Experimentally, SnCu2Ni (Fm-3m) has a volume of 13.26 Å³/atom (diffraction). DFT (PBEsol) predicts that SnCu₂Ni in #59 has a volume per atom of 13 Å3/atom.
DFT (PBE) predicts that NbSiC₂ in #156 has a volume per atom of 12 Å3/atom.
Experimentally, unstrained WC (P-6m2) has a volume of 10.38 Å³/atom (300 K, diffraction). DFT-LDA gives tungsten monocarbide in #186 (+3.6% biaxial strain in the (0001) plane) a volume per atom of 12 Å3/atom.
Measurements on Ag (Fm-3m) find a volume of 17.06 Å³/atom (diffraction). DFT-LDA predicts that elemental silver has a volume per atom of 16 Å3/atom.
PET-OMat-S (machine-learned potential) gives TiHf₂C₃ in #10 (-2.4% biaxial strain in the (001) plane) a volume per atom of 11 Å3/atom.
Experiment gives Cu3PrBa2O7 (Pmmm) a volume of 13.85 Å³/atom (diffraction). DFT (PBEsol) predicts that Cu₃PrBa₂O₇ in #47 has a volume per atom of 13 Å3/atom.
Measurements on In2O3 (R-3c) find a volume of 12.61 Å³/atom (diffraction). MACE-MPA-0 (machine-learned potential) gives Rh2O3(II)-type indium sesquioxide a volume per atom of 13 Å3/atom.
DFT (PBE) predicts that Co₅Fe₄SmGe₄ in #140 has a volume per atom of 13 Å3/atom.